Calculated properties

When Mg7PdMo16O32 [I-42m, #121] is calculated with r²SCAN+U, the density is 5.65 g/cm³ and the energy above competing phases is 45 meV/atom.

When GdAuZn2 [Cmcm, #63] is calculated with DFT (PBEsol), the shear modulus is 30 GPa and the Young's modulus is 81 GPa.

When β-Sr2SiO4 [P21/c] (atoms: as cut) is calculated with G0W0@r²SCAN, the computed band gap by G0W0 is 7.59 eV.

When Sc3AlC4 [Immm, #71] is calculated with r2SCAN meta-GGA, the density is 3.77 g/cm³, the energy above competing phases is 13 meV/atom, the cohesive energy is 6.33 eV/atom and the states at Fermi level is 0.22 per eV per atom.

We ran r²SCAN+rVV10 on LaGaSn [Cmcm, #63] and found that its shear modulus is 18 GPa and its Young's modulus is 48 GPa.

We ran r2SCAN meta-GGA on Ni3Zn22 [C2/m, #12] and found that its bulk modulus is 109 GPa.

We ran G0W0@r²SCAN on Pb2MgTeO6 [Fm-3m] and found that its computed band gap by G0W0 is 4.69 eV.

We ran r2SCAN meta-GGA on a neutral sulfur vacancy in Ag2MgGeS4 [I-4, #82] (in the sulfur-rich limit) and found that its formation energy is 2.25 eV.

We ran r2SCAN meta-GGA on Zr6Co16Ge7 [Fm-3m] and found that its density is 8.56 g/cm³, its energy above competing phases is 37 meV/atom, its cohesive energy is 5.12 eV/atom and its states at Fermi level is 0.40 per eV per atom.

When Ba2ScPt7As3 [I-4m2] is calculated with r2SCAN meta-GGA, the formation energy is -0.95 eV per atom.

When MgZnB2O5 [P-1, #2] is calculated with a hybrid's calculation of manganese's light (HSE06 ΔSCF on r²SCAN+U's structure, scaled to measurement), the energy of Mn²⁺'s emission is 1.775 eV.

When TaIr [Pmma, #51] is calculated with r2SCAN meta-GGA, the volume is 15.8 Å³ per atom. Experimentally, it has a volume of 15.47 Å³/atom (diffraction).